DFT-PBEsol gives orthorhombic W₃Ge₂Si₄ (Fmm2) (uniaxially strained by +2.4% along [010]) a longest W bond length in the first coordination shell of 2.727 Å and an average transverse strain of -0.307 %. DFT-PBE predicts that trigonal LaYO₃ (P3m1) ((101̄0)-plane biaxial strain: -1.5%, cell clamped out of plane) has a strain-induced change in total energy of 5.888 meV atom⁻¹ and a mean in-plane stress σ_∥ (positive = tensile) of -4.064 GPa. PET-OMAD-S (machine-learned potential) predicts that GeSi7 (R3m) has an atomic volume of 20 A^3/atom. HSE06@PBE gives monoclinic ordered Ge₀.₇₅Si₀.₂₅ (Cm) a calculated energy band gap of 0.9 eV. DFT-PBE gives rhombohedral ordered SnS₀.₅Se₀.₅ (R3̄m) (ordering with R3̄m symmetry, 50% of pairs unlike) an atomic volume of 27 A^3/atom. MACE-MPA-0 (machine-learned potential) gives trigonal SnSi₁₁ (P3m1) a formation enthalpy of 0.1 eV atom⁻¹. SevenNet-l3i5 (machine-learned potential) predicts that LaPb2NbO6 (Pmm2) (remark: without LO-TO splitting) has a highest-frequency Γ mode without LO–TO splitting of 832 cm-1. PBE+U gives monoclinic CuV₂N₂O₁₀ (P2₁/c) a formation enthalpy of -1.3 eV atom⁻¹. rigid-ion Morse (force field) predicts that rhombohedral NiMgTi₂O₆ (R3) has a lowest zone-center optical phonon frequency (negative if imaginary) of 180.4 cm-1. PBE+D3(BJ) gives orthorhombic ordered W₀.₅Mo₀.₅Se₂ (Pmmn) an atomic volume of 20 A^3/atom. LAK gives orthorhombic NbMnP (Pnma) a density of states N(E) averaged over approximately E_F ± 0.4 eV of 0.548 states/eV per atom, a spin polarization near the Fermi level of 8.95 % and a largest on-site spin moment of 2.677 Bohr magnetons. Measurements on it find an ordered moment of 1.2 μB (orthorhombic Pnma, for Mn, earlier magnetic structure determination). DFT (LDA) gives cubic W₆CoCu (Pm3̄) a spin polarization near the Fermi level of -10.78 % and a largest on-site spin moment of 0.336 Bohr magnetons. DFT-PBEsol gives monoclinic AlSc₂GaN₄ (C2/m) a formation enthalpy of -1.4 eV atom⁻¹. optB88-vdW gives monoclinic WSeTe (Pm) ((001)-plane biaxial strain: +2%, cell clamped out of plane) a density of states N(E) averaged over approximately E_F ± 0.4 eV of 0.304 states/eV per atom, a strain-induced change in total energy of 12.36 meV atom⁻¹ and a mean in-plane stress σ_∥ (positive = tensile) of 3.632 GPa. HSE06@PBE gives rhombohedral SrMgI₄ (R3̄m) a calculated energy band gap of 2.7 eV. DFT (LDA) gives monoclinic ordered Hf₀.₇₅Zr₀.₂₅Se₂ (C2/m) (P3̄m1 configuration) a calculated energy band gap of 0.4 eV. DFT-PBEsol gives trigonal Cu₄S₂SeTe (P3m1) a formation enthalpy of -0.1 eV atom⁻¹. DFT-PBEsol gives orthorhombic MnS₂ (Pnnm) (uniaxially strained by -0.75% along [100]) a longest S bond length in the first coordination shell of 2.314 Å and an average transverse strain of 0.204 %. hybrid DFT (HSE06) predicts that rhombohedral Sn₃Si₄Ge₇ (R3m) ((0001)-plane biaxial strain: +1.5%, cell clamped out of plane) has a calculated energy band gap of 0.0 eV. MACE-MPA-0 (machine-learned potential) predicts that ThPt (Cmcm) has a G_H of 21.60 GPa, an aggregate Young's modulus Y (VRH) of 60.97 GPa, a Poisson's ratio (Voigt–Reuss–Hill average) of 0.412, a v_L (polycrystal) of 3.157 km s⁻¹, an isotropic aggregate V_S of 1.224 km s⁻¹ and a Debye temperature Θ_D from the average sound velocity of 142.1 K. r2SCAN+rVV10 predicts that monoclinic ordered Si₀.₅Ge₀.₁₂₅Sn₀.₃₇₅ (P2) has a calculated energy band gap of 0.0 eV. DFT-PBE gives rhombohedral CuBiTe₂ (R3m) (pressure: 1 GPa) an atomic volume of 33 A^3/atom. r2SCAN+D4 predicts that trigonal La₂O₃ (P3̄m1) (biaxial ε_∥ = +2.4%, (101̄0) plane) has a calculated energy band gap of 4.2 eV. As measured, unstrained La2O3 (P-3m1) has a band gap of 5.4 eV (single crystal, optical absorption edge). DFT (LDA) gives orthorhombic CdSrCuO₃ (Imm2) a density of states N(E) averaged over approximately E_F ± 0.2 eV of 0.122 states/eV per atom. DFT-PBE predicts that tetragonal CdSnO₂ (P4/mmm) has an atomic volume of 15 A^3/atom. bond-order (force field) gives Cd2SeTe (R3m) a G_H of 17.63 GPa, an aggregate Young's modulus Y (VRH) of 46.62 GPa, an elastic stiffness coefficient c11 of 68.33 GPa, an elastic stiffness coefficient c12 of 35.89 GPa, an elastic stiffness coefficient c13 of 28.26 GPa and an elastic stiffness coefficient c33 of 72.20 GPa. DFT-PBEsol gives monoclinic HfGeSi₂O₈ (Pm) a unit-cell edge length a of 4.385 Å, a b of 2.871 Å, a c lattice constant of 8.925 Å, a ρ of 6.434 g/cm3, an average distance from each atom to its closest neighbor of 1.837 Å and a lattice angle β of the conventional cell of 90.01 degrees. DFT-PBEsol predicts that tetragonal BaCaZr₂O₆ (I4̄2m) has a CBM effective mass of 0.97 mₑ. PBE+D4 gives 10H-ZnS (P63mc) (at 4.5 GPa) a calculated minimum direct energy gap of 2.283 eV. Experiment gives ZnS (β, F-43m) at ambient pressure a band gap of 3.6 eV (0 K). hybrid DFT (HSE06) gives cubic Ba₂Si (Fm3̄m) (biaxial ε_∥ = -0.75%, (001) plane) a calculated energy band gap of 0.3 eV. SCAN predicts that monoclinic ordered Si₂.₅Ge₀.₅C₂ (Cm) has a density of states N(E) averaged over approximately E_F ± 0.2 eV of 0.110 states/eV per atom. DFT-PBE gives orthorhombic ordered Sc₀.₇₅Ga₀.₂₅N (Cmmm) a formation enthalpy of -1.4 eV atom⁻¹.